We ran TASK on Tb4GaSbS9 (Aea2, No. 41) (with r2SCAN cell and atomic positions) (remark: 4f levels left out) and found that its calculated band gap Eg is 3.2 eV. In the lab, it shows a band gap of 2.44 eV (orthorhombic).

We ran MACE-MPA-0 (a learned potential that was trained on PBE), at its own relaxed structure and not DFT's on Co2VGa (Fm-3m) and found that its V/N is 12 Å³/atom. Experimentally, it has a volume of 12.08 Å³/atom (diffraction).

When Fe2MnGa (Fm-3m, No. 225) is calculated with rev-vdW-DF2, the Fe spin moment is 0.02 Bohr magnetons and the Mn spin moment is 2.26 Bohr magnetons.

We ran MS2 on farringtonite (Mg3(PO4)2) and found that its heat of formation is -2.7 eV atom⁻¹. When it is measured, the formation enthalpy is -3790 kJ/mol, or -3.022 eV/atom.

We ran optB86b-vdW on TlCl (Pm-3m) and found that its V/N is 28 Å³/atom. Experiment gives it a volume of 29.68 Å³/atom (diffraction).

When rhombohedral perovskite CsGeBr3 (geometry from r2SCAN plus rVV10 nonlocal correlation) is calculated with G0W0 and the Wannier-Mott model, for the lowest exciton, which may be dark or indirect (remark: with the binding by the Wannier–Mott model), the calculated Eg (optical) is 2.16 eV.

When pyrochlore Nd2Zr2O7 is calculated with r2SCAN+D4, the a is 10.689 Å. Experiment gives Nd2Zr2O7 (Fd-3m) a = 10.661 Å (pyrochlore).

When CaF2-type CoSi2 is calculated with r2SCAN+D4, the longitudinal sound speed cl is 7.79 km/s, the shear sound velocity is 3.98 km/s and the θD is 570 K. Measurements on CoSi2 (Fm-3m) find a Debye temperature of 510 K.